In$_{3}$NAs$_{2}$ [Imm2, no. 44] by PBEsol => volume 23 Å³/atom
Be$_{2}$CaGe$_{2}$ [P4/nmm, no. 129] by PET-OMAD-S (machine-learned potential) => volume 16 Å³/atom; vs experimental value: volume 16.03 Å³/atom (diffraction)